Calculated properties

compound, space group, system, experimental value, functional, theoretical band gap [eV]
ordered In0.25Ga0.75N, "Amm2, orthorhombic", "(010) plane strained biaxially by -1.5%, remaining dimensions unchanged", "In0.25Ga0.75N (alloy, wurtzite, P63mc): band gap 2.71 eV (film, spectroscopic ellipsometry)", HSE06@PBE, 1.88